Calculated properties

| Formula | Space group | Method | Maximum local spin moment [μ_B] | observed |
|---|---|---|---|---|
| Li4V5Cr3O16 | Cm | r2SCAN | 2.860 | - |
| La2RuMnO6 | Fm-3m | HSE06 | 2.440 | - |
| Ba5MoV4O15 | Cmmm | r2SCAN | 1.460 | - |
| ZnNiCd2F8 | Immm | PBE | 1.707 | - |
| FeSbO4 | I41md | PBE+U | 4.300 | - |
| Ca3InCrO6 | R-3c | r2SCAN | 2.830 | - |
| SiZrCrN3 | P3m1 | HSE06 | 2.315 | - |
| CuCrO2 | C2/m | mBJ | 2.716 | CuCrO2 (R-3m): ordered moment 2.8 μB (single crystal, for Cr, 5 K, neutron diffraction) |